{"compound": "ZnGa2SiAs4", "space_group": "P-42m", "method": "r2SCAN+rVV10", "formation energy [eV/atom]": -0.33}
{"compound": "monoclinic lithium gallium fluoride (Li3GaF6)", "space_group": "C2/m", "method": "DFT (r2SCAN)", "formation energy [eV/atom]": -3.05}
{"compound": "cubic tantalum ruthenium hydride (TaRu3H)", "space_group": "Pm-3m", "method": "DFT (r2SCAN)", "formation energy [eV/atom]": -0.22}
{"compound": "monoclinic Br5ClCs2", "space_group": "P21/m", "method": "r2SCAN+rVV10", "formation energy [eV/atom]": -1.17}
{"compound": "RbInSi2S6", "space_group": "P1", "method": "r2SCAN+rVV10", "formation energy [eV/atom]": -0.98}
{"compound": "orthorhombic hafnium titanium antimonide (Hf2TiSb)", "space_group": "Cmcm", "method": "DFT (r2SCAN)", "formation energy [eV/atom]": -0.30}
{"compound": "rhombohedral silver magnesium fluoride (AgMgF3)", "space_group": "R-3", "method": "r2SCAN+rVV10", "formation energy [eV/atom]": -2.74}
{"compound": "orthorhombic OPb2Se", "space_group": "Pmmn", "method": "r2SCAN+rVV10", "formation energy [eV/atom]": -0.89}
{"compound": "cubic intermetallic LiPd2Be", "space_group": "Fm-3m", "method": "DFT (r2SCAN)", "formation energy [eV/atom]": -0.54}
{"compound": "monoclinic P2S6Sr2", "space_group": "P21/c", "method": "r2SCAN+rVV10", "formation energy [eV/atom]": -1.34}
{"compound": "C49 Si2Ti", "space_group": "Cmcm", "method": "DFT (r2SCAN)", "formation energy [eV/atom]": -0.55, "measured": "Si2Ti (Fddd): formation enthalpy = -160 kJ/mol (mass spectrometry)"}
{"compound": "Li4TiS3Br2", "space_group": "Imm2", "method": "r2SCAN+rVV10", "formation energy [eV/atom]": -1.60}
{"compound": "LuGe2", "space_group": "Cmcm", "method": "DFT (r2SCAN)", "formation energy [eV/atom]": -0.59}
{"compound": "monoclinic lead zirconium titanium oxide (Pb2ZrTiO6)", "space_group": "Cm", "method": "r2SCAN+rVV10", "formation energy [eV/atom]": -2.67}
{"compound": "hexagonal intermetallic ThMn2Al3", "space_group": "P6/mmm", "method": "DFT (r2SCAN)", "formation energy [eV/atom]": -0.41}
{"compound": "rhombohedral cesium nickel thallium selenide (CsNi3TlSe2)", "space_group": "R-3m", "method": "DFT (r2SCAN)", "formation energy [eV/atom]": -0.43}
{"compound": "BaTc2P2", "space_group": "I4/mmm", "method": "DFT (r2SCAN)", "formation energy [eV/atom]": -0.88}
{"compound": "hexagonal NaS7SiY3", "space_group": "P63", "method": "DFT (r2SCAN)", "formation energy [eV/atom]": -1.85}
{"compound": "rhombohedral CsIO3", "space_group": "R3m", "method": "hybrid DFT (HSE06)", "formation energy [eV/atom]": -0.87, "measured": "CsIO3 (phase not stated): formation enthalpy = -526.3 kJ/mol (298 K)"}
{"compound": "cubic copper gold telluride (CuAuTe)", "space_group": "F-43m", "method": "r2SCAN+rVV10", "formation energy [eV/atom]": 0.07}
{"compound": "LaPd2Si2", "space_group": "I4/mmm", "method": "DFT (PBEsol)", "formation energy [eV/atom]": -0.98}
{"compound": "ScTcB2", "space_group": "Amm2", "method": "DFT (PBE)", "formation energy [eV/atom]": -0.65}
{"compound": "cubic rubidium sodium aluminum chloride (Rb2NaAlCl6)", "space_group": "Fm-3m", "method": "DFT (PBEsol)", "formation energy [eV/atom]": -1.86}
{"compound": "tetragonal BLi2N2Na", "space_group": "I4/mmm", "method": "hybrid DFT (HSE06)", "formation energy [eV/atom]": -0.76}